DFT results

hexagonal VNbTiN3 (P-6m2), P-6m2 order with 14% unlike pairs by DFT-PBEsol → average DOS within approximately ±0.4 eV of the Fermi level 0.466 states/eV per atom
tetragonal AlCo2Ta (P4/mmm), no spin by DFT-PBEsol → length of lattice vector a 4.207 Å, unit-cell parameter c 2.867 Å, mass density 10.66 g cm⁻³, average distance from each atom to its closest neighbor 2.545 Å
YScSi2O7 (C2), +1% uniaxial strain along [100] by PBE+D3(BJ)-ATM → cell volume per atom 12.3 Å^3/atom
cubic PbGe (F-43m), +0.8% uniaxial strain along [111] by PET-OMAD-S (machine-learned potential) → cell volume per atom 31.7 Å^3/atom
orthorhombic BiMg2Sb3O12 (Cmm2) by SCAN → cell volume per atom 11.5 Å^3/atom
cubic Cs2IBr (Fm-3m) by DFT-PBE → calculated band gap 4.29 eV
Hg3Zn3S5Se (P3m1), -1% biaxial strain in the (0001) plane by DFT-PBEsol → strain-induced change in total energy 1.556 meV atom⁻¹, average in-plane stress (tensile positive) -1.075 GPa
super-Cmcm InSb, -0.8% uniaxial strain along [001] by DFT-PBEsol → cell volume per atom 26.9 Å^3/atom; vs experiment: unstrained InSb (F-43m): volume = 33.85 Å³/atom (diffraction)
trigonal VSTe (P3m1) by rVV10 → mass density 5.247 g cm⁻³, average distance from each atom to its closest neighbor 2.533 Å, length of lattice vector a 3.503 Å, unit-cell parameter c 25.08 Å, mean distance between the V site and its first-shell neighbors 2.499 Å
tetragonal NbTiBa2O6 (P4/mmm), -1% biaxial strain in the (001) plane by PET-OMat-S (machine-learned potential) → strain-induced change in total energy 2.948 meV atom⁻¹, average in-plane stress (tensile positive) -3.462 GPa
β-AlLiH4, +1% uniaxial strain along [001] by HSE06@PBE → calculated direct band gap 4.884 eV
zinc-blende InP (F-43m), +0.75% uniaxial strain along [110] by DFT (LDA) → cell volume per atom 24.7 Å^3/atom; vs experiment: unstrained InP (F-43m): volume = 25.41 Å³/atom (diffraction)
rhombohedral GaInS2 (R3m) by SevenNet-0+D3(BJ) (machine-learned potential) → lowest zone-center optical phonon frequency (negative if imaginary) 42.07 1/cm
W2Se3Te, ultrathin sheet, +2.25% uniaxial strain in its plane, at right angles to a shortest lattice vector, other dimensions held by DFT-PBE (remark: doubtful) → ionization potential 5.21 eV
CuPt-type GaInAs2, +0.5% uniaxial strain along [0001] by DFT-PBEsol → calculated band gap 0.00 eV; vs experiment: unstrained Ga0.5In0.5As (alloy, F-43m): band gap = 0.75 eV
Hf2P3I3 (Pm), +2% biaxial strain in the (001) plane by rev-vdW-DF2 → cell volume per atom 31.1 Å^3/atom
hexagonal CuTa (P-6m2) by EAM (force field) → elastic constant C11 76.17 GPa, elastic constant C12 251.6 GPa, elastic constant C13 53.84 GPa, elastic constant C33 243.9 GPa, elastic constant C44 27.84 GPa
tetragonal HgPb2Cl6 (I4/mmm) by SevenNet-0 (machine-learned potential) → E_form -0.85 eV/atom
rhombohedral GaInSe2Te (R3m) by DFT (LDA) → average DOS within approximately ±0.2 eV of the Fermi level 0.276 states/eV per atom
Ag (Fm-3m) by DFT-PBEsol → elastic constant C44 53.21 GPa, polycrystalline Poisson's ratio ν (Hill average) 0.367, aggregate compressional wave velocity V_P 3.919 km/s, S-wave velocity of the polycrystalline material 1.798 km/s, θ_D from elastic constants 236.4 K; vs experiment: C44 = 46.12 GPa (fcc, single crystal, 300 K), Poisson's ratio = 0.38 (298 K), longitudinal speed of sound = 3.65 km/s (isotropic), transverse speed of sound = 1.6 km/s (0.99 fine), Debye temperature = 214 K (from elastic constants, from room-temperature elastic data)
rhombohedral ZnMg3O4 (R-3m) by DFT-PBE → lowest zone-center optical phonon frequency (negative if imaginary) 118.0 1/cm
tetragonal CdCuNiTi (P4mm), on the lattice of TiNiCuZn by PW91 → average DOS within approximately ±0.2 eV of the Fermi level 0.480 states/eV per atom, ⟨v_F⟩ 3.847 10⁵ m/s
trigonal Al2PAs (P3m1) by DFT-PBE → lowest zone-center optical phonon frequency (negative if imaginary) 87.57 1/cm, ⟨ε_∞⟩ 8.813, static refractive index n(0) averaged over directions 2.969
rhombohedral Zn3Cd2O5 (R3m) by DFT-PBE → cell volume per atom 14.1 Å^3/atom
cubic ScSe (F-43m) by PBE+D3(BJ) → E_form -1.24 eV/atom
hexagonal Sn6Mn6Hf (P6/mmm) by DFT-r2SCAN → net spin moment 1.58 μ_B/atom
orthorhombic MoTi (Cmmm), at 12 GPa by PET-OMat-S (machine-learned potential) → cell volume per atom 15.0 Å^3/atom
orthorhombic V2TiWSi4 (Pmm2) by RPBE (remark: doubtful: it includes the strain energy of another functional's geometry) → E_form -0.27 eV/atom
trigonal MoWS2Se2 (P3m1), +1.5% biaxial strain in the (0001) plane, other dimensions held by GFN1-xTB (tight binding) → calculated band gap 0.74 eV; vs experiment: MoWS2Se2 (alloy, P63/mmc): optical gap = 1.74 eV (nanostructure, UV-Vis absorbance)
monoclinic Ni7CoSi3Ge (Pm), +1.2% uniaxial strain along [001] by DFT-PBEsol → length of lattice vector a 4.923 Å, unit cell dimension b 3.689 Å, unit-cell parameter c 7.154 Å, mass density 8.010 g cm⁻³, average distance from each atom to its closest neighbor 2.309 Å, shortest Co–neighbor distance in the first coordination shell 2.289 Å
tetragonal In2Mn3Re3C2 (P-4m2), -4.5% biaxial strain in the (001) plane by MACE-MPA-0 (machine-learned potential) (remark: not the ground state) → strain-induced change in total energy 73.86 meV atom⁻¹, average in-plane stress (tensile positive) -22.36 GPa
Li2CdPd (Fm-3m) by DFT-r2SCAN (remark: without LO-TO splitting) → highest phonon wavenumber at q = 0 (without LO–TO splitting) 400 1/cm